DFT results

Q: What does DFT (PBEsol) give for ordered Ta0.25Nb0.75Co2 (space group R3m) (+2% isotropic strain within the (0001) plane)?
A: The net magnetization is 0.22 μB per atom.

Task: estimate the r2SCAN meta-GGA result for Sr3B2Mn3O12 (space group P-62m).
Answer: net magnetization 0.45 μB per atom

Task: estimate the DFT (PBE) result for Fe2GeSi (space group P21) (at 4.5 GPa).
Answer: net magnetization 0.49 μB per atom
Experimentally, FeSi0.5Ge0.5 (alloy, cubic FeSi type, P213) at ambient pressure has a saturation moment per atom of 0.1 μB (polycrystal, 5 K, spontaneous moment, SQUID magnetometry).

Task: estimate the WC result for L12 VPt3.
Answer: net magnetization 0.32 μB per atom
When VPt3 (Pm-3m) is measured, the saturation moment per atom is 0.0253 μB (Cu3Au type, atomically ordered).

Q: What does r2SCAN meta-GGA give for Sr2CoMnO5 (space group Ima2)?
A: The net magnetization is 0.00 μB per atom.

Q: What does DFT (PBE) give for Li2NiMn3O8 (space group R-3m) (-1% isotropic strain within the (0001) plane) (remark: not the ground state)?
A: The net magnetization is 0.78 μB per atom.
In experiments on unstrained LiNi0.5Mn1.5O4 (cation-ordered cubic spinel, P4332), the saturation moment per atom is 0.4571 μB (powder, 2 K, VSM magnetization isotherm).

Q: What does DFT (PBE) give for TaCoP (space group Pnma)?
A: The net magnetization is 0.00 μB per atom.

Q: What does DFT (PBEsol) give for vanadium(III) oxyfluoride (space group P21/c)?
A: The net magnetization is 0.67 μB per atom.